Calculated properties

fluorite-type vanadium dihydride, -1.5% (001) biaxial strain by vdW-DF-cx => cell volume per atom 6.0 A^3/atom [expt.: unstrained VH2 (Fm-3m): volume 6.49 Å³/atom (diffraction)]
MgSnP (P4/nmm) by PBEsol => cell volume per atom 22.3 A^3/atom